compound & symmetry & case & functional & remark & result & measured \\
\hline
tetragonal BaLi$_4$Se$_2$I$_2$ & P4/mmm, tetragonal & - & LAK & - & effective mass of electrons 0.55 mₑ & - \\
tetragonal SnSiO$_4$ & I4$_1$/amd, tetragonal & - & PBE & - & harmonic mean of the directional hole effective masses 2.494 mₑ & - \\
tetragonal Zn$_2$SeTe & P$\bar{4}$m2, tetragonal & - & Stillinger-Weber (force field) & - & volume per atom 25.6 Å³/atom & - \\
tetragonal GaSb & I$\bar{4}$m2, tetragonal & uniaxial [110] strain of -2.25%, laterally clamped & RPBE & - & mean density of states in a window of roughly ±0.2 eV centred on E$_F$ 0.421 states/eV per atom; ⟨v$_F$⟩ 11.36 10⁵ m/s; uniaxial stress σ (positive in tension) -2.251 GPa & - \\
tetragonal CuO & P4$_2$/mmc, tetragonal & - & r²SCAN+rVV10 & - & mean density of states in a window of roughly ±0.2 eV centred on E$_F$ 0.531 states/eV per atom; ⟨v$_F$⟩ 3.124 10⁵ m/s & - \\
orthorhombic Al$_4$CuPt & Cmmm, orthorhombic & - & PET-OMat-S (machine-learned potential) & - & heat of formation -0.34 eV atom⁻¹ & - \\
monoclinic CoZnPt$_2$O$_4$ & P2/m, monoclinic & -1% equibiaxial strain in (100) & PBEsol & - & volume per atom 10.5 Å³/atom & - \\
AgCuF4 & P21/c & +1.2% shear strain between [001] and [010] & PET-OMat-S+D3(BJ) (machine-learned potential) & - & elastic strain energy 0.038 meV/atom; shear stress component 0.076 GPa & - \\
In3GaAl2N6 & P3m1 & - & PBEsol & - & computed smallest valence-to-conduction band gap at the same k-point 0.570 eV & - \\
orthorhombic SiC & Amm2, orthorhombic & +3% equibiaxial strain in (001) & PET-OMAD-S (machine-learned potential) & without LO-TO splitting & maximum zone-center phonon frequency (no LO-TO splitting) 822 cm^-1 & unstrained SiC (3-layer polytype, F-43m): highest zone-centre phonon = 795 cm⁻¹ (Raman) \\
tetragonal Ni$_6$FeMn & P4/mmm, tetragonal & +2.4% axial strain in the [001] direction & PBE & - & volume per atom 11.3 Å³/atom & - \\
tetragonal LiOH & P4/nmm, tetragonal & -1.5% axial strain in the [100] direction & HSE06@PBE & - & computed smallest valence-to-conduction band gap at the same k-point 6.168 eV & - \\
trigonal LiKSO & P3m1, trigonal & - & PBE & - & lattice parameter along the a axis 4.424 Å; cell parameter along the c axis 9.950 Å; theoretical density 1.853 g/cm³; nearest-neighbor distance averaged over all atoms 2.101 Å & - \\
tetragonal PtIrNa$_8$O$_8$ & P4/m, tetragonal & uniaxial [110] strain of +3.6%, laterally clamped & PBEsol & doubtful: a missing or small moment may come from starting with too little spin, or none & mean density of states in a window of roughly ±0.4 eV centred on E$_F$ 0.778 states/eV per atom & - \\
tetragonal HgCs$_2$F$_4$ & I4/mmm, tetragonal & +1.5% equibiaxial strain in (001) & LDA & - & volume per atom 21.0 Å³/atom & - \\
ZrWTe$_4$ & - & isolated sheet & PBE & - & vacuum work function 5.04 eV & - \\
Mn$_2$PSbS$_6$ & - & isolated sheet & PBE & doubtful & E$_{vac}$ − E$_{CBM}$ 4.76 eV & - \\
Zr$_2$La$_2$O$_7$ pyrochlore & - & +1% axial strain in the [111] direction & PET-OMat-S (machine-learned potential) & - & elastic strain energy 0.963 meV/atom; uniaxial stress σ (positive in tension) 2.116 GPa & - \\
cubic Rb & Im$\bar{3}$m, cubic & - & PBEsol & - & lattice parameter along the a axis 5.569 Å; theoretical density 1.643 g/cm³; nearest-neighbor distance averaged over all atoms 4.823 Å & a = 5.62 Å (bcc, equilibrium value at absolute zero), density = 1.532 g/cm³ (at STP) \\
Mg5HgO6 & P2/m & - & PBE & - & volume per atom 10.6 Å³/atom & - \\
trigonal SiGe$_{11}$ & P3m1, trigonal & - & GFN1-xTB (tight binding) & without LO-TO splitting & maximum zone-center phonon frequency (no LO-TO splitting) 314 cm^-1 & - \\
tetragonal Pt$_2$PdMn & P4mm, tetragonal & - & LDA & - & mean density of states in a window of roughly ±0.2 eV centred on E$_F$ 1.207 states/eV per atom; spin polarization near E$_F$ 7.34 %; maximum spin magnetic moment on a single atom 3.871 Bohr magnetons & - \\
rhombohedral BiFe$_2$AsO$_6$ & R3, rhombohedral & +3% (0001) biaxial strain, out-of-plane dimension fixed & PBEsol & - & mean density of states in a window of roughly ±0.2 eV centred on E$_F$ 0.440 states/eV per atom; spin polarization near E$_F$ -98.21 %; maximum spin magnetic moment on a single atom 3.534 Bohr magnetons; mean in-plane stress σ$_∥$ (positive = tensile) 8.048 GPa & - \\
alpha-InCuSe$_2$ & - & +0.8% axial strain in the [110] direction & PBEsol & - & volume per atom 24.2 Å³/atom & unstrained InCuSe2 (I-42d): volume = 24.24 Å³/atom (diffraction) \\
alpha-Sr3P2O8 & R-3m & -0.8% biaxial strain in the (0001) plane & LDA & - & wavenumber of the lowest-lying optical phonon at the Brillouin zone centre (negative if imaginary) 59.94 cm^-1; average high-frequency dielectric constant 3.252; orientationally averaged refractive index in the long-wavelength limit 1.803; linear birefringence (e-ray index minus o-ray index) 0.011 & - \\
trigonal Zn$_2$Cd$_2$S$_3$Se & P3m1, trigonal & +3% (0001) biaxial strain, out-of-plane dimension fixed & Stillinger-Weber (force field) & - & elastic strain energy 22.34 meV/atom; mean in-plane stress σ$_∥$ (positive = tensile) 5.001 GPa & - \\
MnP-type NiSi & Pnma & at 10 GPa & PET-OMAD-S (machine-learned potential) & without LO-TO splitting & maximum zone-center phonon frequency (no LO-TO splitting) 433 cm^-1 & NiSi (Pnma): highest zone-centre phonon = 398 cm⁻¹ (film, Raman scattering at room temperature) \\
orthorhombic TiBaO$_3$ & Amm2, orthorhombic & +1.5% equibiaxial strain in (010) & LDA & doubtful & harmonic mean of the directional hole effective masses 1.176 mₑ & - \\
zinc blende HgTe & - & - & PBEsol & - & Hill-averaged shear modulus G$_H$ 14.27 GPa; Hill-averaged Young's modulus 38.44 GPa; structural energy difference relative to the P3121 form -83.57 meV/atom; VRH Poisson's ratio 0.347; longitudinal wave velocity of the polycrystalline aggregate 2.782 km/s; transverse elastic wave velocity in the polycrystal 1.346 km/s & shear modulus = 14.7 GPa, Young's modulus = 39.4 GPa (290 K, Hill average from single-crystal stiffnesses), Poisson's ratio = 0.344 (isotropic average of measured elastic constants), longitudinal speed of sound = 2.76 km/s (298 K) \\
orthorhombic SnCuNi$_2$ & Ama2, orthorhombic & -1.2% equibiaxial strain in (001) & PBEsol & - & distance from Cu to its farthest first-shell neighbor 2.805 Å; strain component in the direction normal to (001) 1.285 % & - \\
Bi8Se3S & P3m1 & +1.6% uniaxial strain along [0001] & GFN1-xTB (tight binding) & doubtful: it relaxed to a cell whose proportions differ from the given one's by over 8% & volume per atom 28.0 Å³/atom & - \\
Sc3InN4 & C2/m & -1.5% biaxial strain in the (001) plane, other dimensions held & PET-OMAD-S+D3(BJ) (machine-learned potential) & - & elastic strain energy 8.264 meV/atom; mean in-plane stress σ$_∥$ (positive = tensile) -8.149 GPa & - \\